trigonal TiMoN in P3m1, trigonal by r2SCAN meta-GGA -> single-crystal elastic constant C13 163.6 GPa, single-crystal elastic constant C33 443.7 GPa, single-crystal elastic constant C44 102.3 GPa, intraband plasma frequency ω_p (isotropic average) 4.992 eV, ab-plane unscreened plasma frequency 4.864 eV, c-axis unscreened plasma energy 5.237 eV
α-Ti in P6₃/mmc, hexagonal, (0001) in-plane biaxial strain of +1.5% by MEAM (force field) -> E_strained − E_unstrained 4.861 meV per atom, average in-plane stress (σ_xx + σ_yy)/2 (tensile > 0) 2.900 GPa
cubic BeNi in Pm3̄m, cubic by GGA-PBEsol (remark: doubtful: the average over energy may be far from the value at the Fermi level itself, and can even change the other way) -> density of states within about 0.4 eV of the Fermi energy 0.384 states/eV per atom
tetragonal MoSiC₂ in P4̄m2, tetragonal by GGA-PBEsol -> θ_D^el 522.3 K
rock-salt TaC, at 8 GPa by GGA-PBEsol -> lattice parameter a 4.406 angstrom, volumetric mass density 14.98 g/cm3, mean nearest-neighbour distance 2.203 angstrom, smallest first-neighbour distance of tantalum 2.203 angstrom, distance from tantalum to the furthest atom in its first coordination sphere 2.203 angstrom, volumetric strain -2.189 % [measured: TaC (B1, Fm-3m) at ambient pressure: a = 4.451 Å; TaC (Fm-3m) at ambient pressure: density = 14.48 g/cm³ (theoretical (fully dense))]
orthorhombic BN in Fmm2, orthorhombic, (010)-plane biaxial strain: +3%, cell clamped out of plane by DFT-LDA -> calculated E_g 3.04 eV [measured: unstrained BN (phase not stated): band gap = 5.9 eV (298 K)]
YSi2 in I4/mmm by GGA-PBEsol -> cell volume per atom 20.8 A^3/atom [measured: YSi2 (P6/mmm): volume = 17.53 Å³/atom (diffraction)]
orthorhombic In₂AlP₃ in Imm2, orthorhombic by DFT-LDA -> hole conductivity effective mass (directional harmonic mean) 0.221 m_0
orthorhombic MoPt₂ in Immm, orthorhombic by r2SCAN meta-GGA -> cell volume per atom 15.1 A^3/atom [measured: volume = 14.77 Å³/atom (diffraction)]
B2 MgAg by GGA-PBE -> density of states within about 0.2 eV of the Fermi energy 0.288 states/eV per atom, mean carrier speed at the Fermi energy 12.63 10⁵ m/s, intraband plasma frequency ω_p (isotropic average) 8.418 eV, (ρλ)_avg over directions 9.263 10⁻¹⁶ Ω m²
tetragonal Ga₂AlP₂As in I4̄m2, tetragonal by DFT-LDA -> lowest zone-center optical phonon frequency (negative if imaginary) 81.48 1/cm
cubic YAg₂Sn in Fm3̄m, cubic, constrained to the YPd₂Sn lattice by GGA-PBEsol -> calculated E_g 0.00 eV